Mg$_{2}$Zn$_{2}$S$_{3}$Se (No. 156), ε_[11$\bar{2}$0] = +1%, uniaxial / HSE12s / computed direct band gap 3.041 eV / energy difference ΔE with respect to the unstrained lattice 0.479 meV per atom / tension-positive uniaxial stress 0.692 GPa
Na$_{2}$CdSnSe$_{4}$ (No. 82), fixed Na$_{2}$CdSnS$_{4}$ cell / DFT-PBEsol / computed direct band gap 1.506 eV
CsRb$_{2}$BiF$_{6}$ (No. 146), ε$_{biax}$ = +0.5% in the (0001) plane / DFT-HSE06 / computed direct band gap 6.227 eV / energy difference ΔE with respect to the unstrained lattice 0.160 meV per atom / mean in-plane stress (negative in compression) 0.217 GPa
In$_{2}$GaP$_{3}$ (No. 156), ε$_{biax}$ = -0.75% in the (0001) plane / GW (G0W0@PBE) / computed direct band gap 1.153 eV
Cs2BaCaZnSe4 (Cm), +1% biaxial strain in the (010) plane / DFT-HSE06 / computed direct band gap 2.561 eV
AlBN2 (Pm) / r2SCAN+rVV10 / computed direct band gap 3.589 eV
2H-MoTe$_{2}$ / LDA (VWN) / computed direct band gap 0.997 eV; vs lab value: smallest direct gap = 1.03 eV (room-temperature photoluminescence)
ordered MgBr$_{0.5}$I$_{1.5}$ (No. 6) / DD-r2SCANH / computed direct band gap 5.791 eV